First-principles data

Compound & Symmetry & System & Method & Remark & Result & experimental value \\
\hline
RhCo$_{2}$ (10-10) surface & P-3m1, trigonal & slab thickness = 6.8 Å & DFT-PBEsol & - & density of electronic states g(E) within roughly 0.2 eV on either side of the Fermi level 1.384 states/eV per atom; spin polarization near the Fermi level -43.24 %; highest spin moment of any atom 1.999 Bohr magnetons & - \\
Fe$_{2}$PtPd (110) surface & Pmmm, orthorhombic & slab thickness = 8.7 Å & DFT-PBE & - & density of electronic states g(E) within roughly 0.2 eV on either side of the Fermi level 0.850 states/eV per atom; spin polarization near the Fermi level -57.87 %; highest spin moment of any atom 3.206 Bohr magnetons & - \\
Al & - & slab model of the (111) surface, t ≈ 12 Å, outermost Al atoms replaced with Ti & DFT-r2SCAN & - & density of electronic states g(E) within roughly 0.2 eV on either side of the Fermi level 0.584 states/eV per atom; spin polarization near the Fermi level 35.08 %; highest spin moment of any atom 0.815 Bohr magnetons & - \\
CeLaTe$_{6}$ & Amm2, orthorhombic & 2D sheet, thickness 1 layer & PBE+D3 & doubtful & density of electronic states g(E) within roughly 0.2 eV on either side of the Fermi level 0.674 states/eV per atom; spin polarization near the Fermi level 55.30 % & - \\
rock-salt TiN & Fm-3m & - & DFT-PBEsol & - & density of electronic states g(E) within roughly 0.2 eV on either side of the Fermi level 0.421 states/eV per atom; mean carrier speed at the Fermi energy 7.066 10⁵ m/s & - \\
hcp Cu & P63/mmc & (10-10) surface, 8.7 Å film & DFT-PBE & - & density of electronic states g(E) within roughly 0.2 eV on either side of the Fermi level 0.353 states/eV per atom & - \\
ordered Hf$_{0.5}$Ti$_{0.5}$Si$_{2}$ (010) surface & Amm2, orthorhombic & slab thickness = 5.4 Å & BLYP & - & density of electronic states g(E) within roughly 0.2 eV on either side of the Fermi level 0.761 states/eV per atom & - \\
CaFe2P2 & - & (101) film, about 7 Å thick & DFT (LDA) & doubtful & density of electronic states g(E) within roughly 0.2 eV on either side of the Fermi level 1.103 states/eV per atom & - \\
gray antimony (Sb) & - & (11-20) facet, slab thickness = 8.7 Å & DFT-PBE & doubtful & density of electronic states g(E) within roughly 0.2 eV on either side of the Fermi level 0.191 states/eV per atom & - \\
InP (10-10) surface & P6$_{3}$/mmc, hexagonal & slab thickness = 13.4 Å & DFT (LDA) & - & density of electronic states g(E) within roughly 0.2 eV on either side of the Fermi level 0.507 states/eV per atom & - \\
ZrWC$_{2}$ (11-20) surface & P-6m2, hexagonal & slab thickness = 9.1 Å & DFT-PBEsol & - & density of electronic states g(E) within roughly 0.2 eV on either side of the Fermi level 0.616 states/eV per atom & - \\
Cu3Au-type TiPt$_{3}$ & - & - & DFT (LDA) & - & density of electronic states g(E) within roughly 0.2 eV on either side of the Fermi level 0.445 states/eV per atom; mean carrier speed at the Fermi energy 2.509 10⁵ m/s & - \\
WRuP$_{2}$ (010) surface & Pmn2$_{1}$, orthorhombic & slab thickness = 17.4 Å & DFT-PBEsol & - & density of electronic states g(E) within roughly 0.2 eV on either side of the Fermi level 0.607 states/eV per atom & - \\
rock-salt CrTe (001) surface & - & slab thickness = 8.6 Å & r²SCAN+rVV10 & - & density of electronic states g(E) within roughly 0.2 eV on either side of the Fermi level 0.331 states/eV per atom; spin polarization near the Fermi level 100 %; highest spin moment of any atom 4.022 Bohr magnetons & - \\
bcc Cr (111) surface & - & slab thickness = 7.3 Å & LDA (VWN) & - & density of electronic states g(E) within roughly 0.2 eV on either side of the Fermi level 0.977 states/eV per atom & - \\
Ti & - & slab model of the (10-10) surface, t ≈ 14 Å, outermost Ti atoms replaced with Nb & DFT-PBE & - & density of electronic states g(E) within roughly 0.2 eV on either side of the Fermi level 1.244 states/eV per atom; spin polarization near the Fermi level 5.97 %; highest spin moment of any atom 0.111 Bohr magnetons & - \\
PtPdSi$_{2}$ (010) surface & Pmc2$_{1}$, orthorhombic & slab thickness = 12.0 Å & DFT-r2SCAN & - & density of electronic states g(E) within roughly 0.2 eV on either side of the Fermi level 0.427 states/eV per atom & - \\
GeNiSi (110) surface & F-43m, cubic & slab thickness = 7.8 Å & DFT-PBEsol & - & density of electronic states g(E) within roughly 0.2 eV on either side of the Fermi level 0.283 states/eV per atom & - \\
BaAl$_{4}$ (100) surface & I4/mmm, tetragonal & slab thickness = 6.9 Å & DFT-PBEsol & doubtful & density of electronic states g(E) within roughly 0.2 eV on either side of the Fermi level 0.639 states/eV per atom & - \\
SnCuO$_{2}$ & P4mm, tetragonal & - & LDA+U & - & density of electronic states g(E) within roughly 0.2 eV on either side of the Fermi level 0.501 states/eV per atom; mean carrier speed at the Fermi energy 2.964 10⁵ m/s & - \\
ordered Hf$_{0.5}$Zr$_{0.5}$Si (010) surface & P2$_{1}$/m, monoclinic & slab thickness = 5.7 Å & DFT-PBE & doubtful & density of electronic states g(E) within roughly 0.2 eV on either side of the Fermi level 0.381 states/eV per atom & - \\
TiMoCu$_{2}$ (100) surface & Pmn2$_{1}$, orthorhombic & slab thickness = 8.8 Å & DFT (LDA) & - & density of electronic states g(E) within roughly 0.2 eV on either side of the Fermi level 0.919 states/eV per atom & - \\
L10 NiPt & - & - & revPBE & - & density of electronic states g(E) within roughly 0.2 eV on either side of the Fermi level 1.406 states/eV per atom; mean carrier speed at the Fermi energy 3.213 10⁵ m/s; spin polarization near the Fermi level -58.76 %; highest spin moment of any atom 0.770 Bohr magnetons & Ni0.5Pt0.5 (alloy, Fm-3m): ordered moment = 0.28 μB (for Ni, magnetic diffuse neutron scattering) \\
ReTe$_{2}$ (001) surface & Pa-3, cubic & slab thickness = 6.5 Å & DFT-PBEsol & - & density of electronic states g(E) within roughly 0.2 eV on either side of the Fermi level 0.552 states/eV per atom & - \\
ThS (110) surface & Fm-3m, cubic & slab thickness = 6.0 Å & r²SCAN+SOC & doubtful & density of electronic states g(E) within roughly 0.2 eV on either side of the Fermi level 1.008 states/eV per atom & - \\
silver subfluoride (Ag2F) & P-3m1 & - & DFT-PBE & - & density of electronic states g(E) within roughly 0.2 eV on either side of the Fermi level 0.127 states/eV per atom & - \\
MoGeSi (110) surface & I4mm, tetragonal & slab thickness = 9.2 Å & PBE+D2 & - & density of electronic states g(E) within roughly 0.2 eV on either side of the Fermi level 0.546 states/eV per atom & - \\
Ru5Rh2 & C2/m & (100) surface, 4.4 Å film & rev-vdW-DF2 & - & density of electronic states g(E) within roughly 0.2 eV on either side of the Fermi level 1.558 states/eV per atom & - \\
CoAl & - & (110) film, about 8 Å thick, with Ti for the outermost Al & DFT-PBEsol & - & density of electronic states g(E) within roughly 0.2 eV on either side of the Fermi level 0.921 states/eV per atom & - \\
Pd$_{4}$S & P-42$_{1}$c, tetragonal & - & DFT-PBE & - & density of electronic states g(E) within roughly 0.2 eV on either side of the Fermi level 0.551 states/eV per atom & - \\
Zr3Al & Pm-3m & - & WC & - & density of electronic states g(E) within roughly 0.2 eV on either side of the Fermi level 0.754 states/eV per atom & - \\
ZrTiN2 & P4/mmm & - & LDA (VWN) & - & density of electronic states g(E) within roughly 0.2 eV on either side of the Fermi level 0.405 states/eV per atom; mean carrier speed at the Fermi energy 7.481 10⁵ m/s & - \\